DFT results

* W3MoO12 (Pmm2), -1.5% uniaxial strain along [010]: DFT (r2SCAN) volume per atom 13.9 Å^3/atom
* Mn3InC (Pm-3m): DFT-PBEsol density 8.421 g/cc, mean nearest-neighbour (NN) spacing 2.090 Å, lattice parameter along the a axis 3.860 Å, average distance from the Mn site to its 2 nearest neighbors 1.930 Å [measured: a = 3.997 Å (room-temperature powder XRD)]
* Hf2TiIrSi4 (Pm), uniaxial strain ε = -2.25% along [010]: rSCAN density of states within about 0.2 eV of the Fermi energy 0.381 states/eV per atom
* K2ClBr (R-3m), +1.5% (0001) biaxial strain: DFT-PBEsol volume per atom 32.8 Å^3/atom